Computed values

formula	symmetry	system	lab value	functional	remark	result
rock-salt zirconium monoxide	-	-	-	r2SCAN meta-GGA	-	net magnetic moment 0.00 μB/atom
AuCsTe	Pmma	neutral gold vacancy (VAu)	-	r2SCAN+rVV10	-	change of the net moment by a vacancy 0.71 μB
Ag2CdSiTe4	I-4	(102) surface	-	r2SCAN+rVV10	a learned potential puts a cut that couldn't be used 0.07 J/m² lower	semilocal ionisation energy 5.36 eV; semilocal electron affinity 4.33 eV
MgCd2Se3	Cc	-	-	r2SCAN+rVV10	-	net magnetic moment 0.00 μB/atom
Pd₄BaP₂	Cmmm	-	-	r2SCAN meta-GGA	-	net magnetic moment 0.00 μB/atom
L21 AlCrFe₂	-	(110)-oriented surface	-	r2SCAN meta-GGA	-	adsorption energy of O by r2SCAN -1.49 eV; adsorption energy of N by r2SCAN -1.84 eV; adsorption energy of N less that of O by r2SCAN -0.351 eV
Nb3AlC2	P63/mmc	(10-10) surface	-	r2SCAN meta-GGA	-	surface energy 2.15 J/m2
brunogeierite (iron orthogermanate)	-	(100)-oriented surface	-	r2SCAN meta-GGA	may be polar	surface energy 0.80 J/m2
bcc tantalum metal	-	dilute Sn dopant	-	r2SCAN meta-GGA	-	heat of solution of Sn on Ta's site -0.32 eV; heat of solution of Sn on Ta's site at saturation 0.55 eV; change of volume by one atom of Sn on Ta's site 2.8 Å³
InRhHf₂	P4/mmm	-	-	r2SCAN meta-GGA	the magnetic order is undecided	net magnetic moment 0.15 μB/atom
CrCu₁₆Ba₇O₁₆	I4̄2m	-	-	r2SCANh	-	net magnetic moment 0.10 μB/atom
La₅Sb₃	P6₃/mcm	compare: mixture	formation enthalpy -853.7 kJ/mol (300 K, direct-reaction isoperibol calorimetry)	DFT-LDA	-	volume in LDA 30.78 Å³ per atom; formation energy in LDA -1.019 eV per atom; largest moment on an atom in LDA 0.00 μB
Co₁₂Mn₅Y₂	R3̄m	(123̄2)-oriented surface	-	r2SCAN meta-GGA	-	surface energy 1.88 J/m2
Ni₈Co	I4/mmm	(110)-oriented surface	-	r2SCAN+rVV10	-	surface energy 2.90 J/m2
Cs8Sm7Ge8SbSe32	P1	-	-	HSEsol	4f levels left out	calculated band gap 2.45 eV
In₉Cu₄Ca₁₁	Cmmm	(230)-oriented surface	-	r2SCAN+rVV10	-	surface energy 1.01 J/m2